Calculated properties

rSCAN gives germanium carbide (space group P-6m2) (remark: doubtful: it includes the strain energy of another functional's geometry) a formation energy of 0.80 eV/atom. optB88-vdW gives Ti2CTeSe (space group Cmcm) a formation energy of -0.67 eV/atom. LDA predicts that a 2D form of WMoS3Se (space group Cm) (2-layer) has an electron effective mass of 0.40 m_e. optB86b-vdW predicts that a neutral sulfur-on-magnesium antisite (site 7 of 8) in magnesium sulphide (space group P3m1) (Mg-rich case, periodic cell with 64 atoms) (remark: doubtful: it includes the strain energy of another functional's geometry) has a formation energy of 8.07 eV. PW91 predicts that rock-salt silver(I) chloride has a volume of 22.0 Å³/atom. In the lab, it shows a volume of 21.33 Å³/atom (diffraction). r2SCAN gives an arsenic-for-germanium substitution in ordered Si0.875Ge0.125 (space group Cm) (substituted fraction x = 1/4) (remark: doubtful: it includes the strain energy of another functional's geometry) a substitution energy of 0.38 eV. HSE06@PBE predicts that rhombohedral perovskite BiAlO3 has a theoretical band gap of 4.23 eV. LDA gives the (101) facet of L10 PtMn (thickness t = 8.9 Å) (remark: not the ground state) a density of states within about 0.2 eV of the Fermi level of 0.556 states/eV per atom, a spin polarisation near the Fermi level of 3.71 % and a largest spin moment on one atom of 3.881 μB. PBEsol predicts that the (10-10) facet of w-aluminum nitride (thickness t = 5.4 Å) has an ionization potential of 5.81 eV. As measured, AlN (P63mc) has an ionisation energy of 9.5 eV (air-exposed epitaxial film, unchanged after sputter and anneal, synchrotron ARUPS). LDA gives Ta2Nb3Mo (space group P-3m1) (remark: doubtful: it includes the strain energy of another functional's geometry) an energy of mixing from TaNb and NbMo in the Pm-3m structure of 4.457 meV/atom. AM05 gives the (11-20) surface of NiAs-type PtSb (space group P63/mmc) (8.5 Å film) a work function of 4.62 eV. PBEsol+D3(BJ) predicts that a 2D form of ordered In0.5Ga0.5Se (space group R3m) (1L) (remark: doubtful) has an electron affinity of 4.03 eV. PBE predicts that a neutral carbon vacancy defect (next to 3 Ge and 1 Si) in ordered Ge1.5Si1.5C (space group P3m1) (32-atom simulation cell, with respect to the elemental phases) has a formation energy of -0.31 eV. LDA predicts that Janus SnSSe has a volume of 23.0 Å³/atom. PBEsol predicts that Zn substituting for Al in YInScAlO6 (space group R3) (1 in 4) has a net spin moment of the cell of 1 μB and a largest spin moment on one atom of 0.127 μB. WC predicts that the (11-20) facet of HgSnCO (space group R3m) (thickness t = 3.6 Å) has an electron affinity of 4.08 eV. LDA gives Co2NiSi6 (space group P-3m1) a formation energy of -0.59 eV/atom. optB88-vdW predicts that the (100) facet of RuC2 (space group Pmmn) (thickness t = 3.8 Å) has a theoretical band gap of 0.00 eV. PW91 predicts that Ge substituting for Sb (6-fold site) in a sheet of Sb2Se3 (6.25% Ge) has a net spin moment of the cell of 1 μB and a largest spin moment on one atom of 0.175 μB. r2SCAN predicts that BeZrB (space group P-6m2) has a volume of 11.8 Å³/atom. PBE+D3(BJ) gives a zinc-for-gallium substitution (site 1 of 4) in Ga4Te2SeS (space group P3m1) (substituted fraction x = 1/16) (remark: doubtful: the moment doesn't fit the electron count, so bands are partly filled on this k-mesh) a theoretical widest gap near the Fermi level of 0.331 eV and a theoretical gap between filled and empty levels of 0.000 eV. PBEsol gives the (111) facet of L12 AuCu3 (space group Pm-3m) (thickness t = 12.9 Å) a work function of 4.99 eV. optB88-vdW predicts that the (110) facet of AgNiAl (space group I4mm) (thickness t = 4.2 Å) (remark: doubtful: it includes the strain energy of another functional's geometry) has a surface energy of 1.40 J/m2. SCAN predicts that ordered Hf0.25Ti0.75O2 (space group I-42m) (remark: doubtful: it includes the strain energy of another functional's geometry) has a formation energy of -3.45 eV/atom. MACE-MPA-0 (machine-learned potential) gives magnesia (space group P4_2/mnm) a formation energy of -2.74 eV/atom. When MgO (Fm-3m) is measured, the formation enthalpy is -601.6 kJ/mol, or -3.118 eV/atom (298 K, microcrystal). PBEsol predicts that the (11-20) facet of rhombohedral germanium monoselenide (space group R3m) (thickness t = 9.8 Å) has an ionization potential of 4.74 eV. When GeSe (orthorhombic layered, Pnma) is measured, the ionisation energy is 5.48 eV (XPS). HSE06@PBE predicts that a 2D form of lead dibromide (space group R-3m) (2-layer) has an electron affinity of 4.02 eV. RPBE gives SrCo2As2 (space group I4/mmm) a magnetic moment of 0.21 μB/atom. PBE+D3(BJ) gives NaNbCl6 (space group P21/c) a volume of 25.6 Å³/atom. Experiment gives it a volume of 26.04 Å³/atom (diffraction). PBE predicts that a neutral As interstitial in Al5PAs4 (space group P1) (30-atom cell) has a net spin moment of the cell of 1 μB and a largest spin moment on one atom of 0.220 μB. PBEsol predicts that the (100) facet of ordered TiSi0.5Ge1.5 (space group C2) (thickness t = 6.5 Å) has a work function of 4.33 eV. PBE+D4 predicts that a nitrogen-for-oxygen substitution in ilmenite-type lithium metaarsenate (space group R-3) (substituted fraction x = 1/24) has a net spin moment of the cell of 1 μB and a largest spin moment on one atom of 0.887 μB.